Simulation summary

DFT-r2SCAN gives rhombohedral manganese gallium vanadium selenide Mn<sub>3</sub>GaVSe<sub>8</sub> (R3m, no. 160) a magnetic moment of 0.0 Bohr magnetons per atom.

DFT-r2SCAN gives tetragonal B<sub>2</sub>CoFe<sub>4</sub>P (I4/mcm, no. 140) a magnetic moment of 1.2 Bohr magnetons per atom. Measurements on B2CoFe4P (alloy, tetragonal Cr5B3 type, I4/mcm) find a saturation moment per atom of 0.8387 μB (5 K, SQUID magnetometry).

r²SCAN+rVV10 gives LiYb2Cl5 (C2/c) a magnetic moment of 0.0 Bohr magnetons per atom.

DFT-r2SCAN gives Ba24CoMo7O48 (P-1) (remark: the magnetic order is undecided) a magnetic moment of 0.0 Bohr magnetons per atom.

DFT-r2SCAN predicts that ZrTiInN (P63mc) has a magnetic moment of 0.0 Bohr magnetons per atom.

r²SCAN+rVV10 gives C4P2F12 (P21/c) a magnetic moment of 0.0 Bohr magnetons per atom.

DFT-r2SCAN gives monoclinic AlGe<sub>16</sub>O<sub>56</sub>Y<sub>15</sub> (Cm, no. 8) a magnetic moment of 0.0 Bohr magnetons per atom.

DFT-r2SCAN predicts that Zr3RhS (Cmcm) has a magnetic moment of 0.0 Bohr magnetons per atom.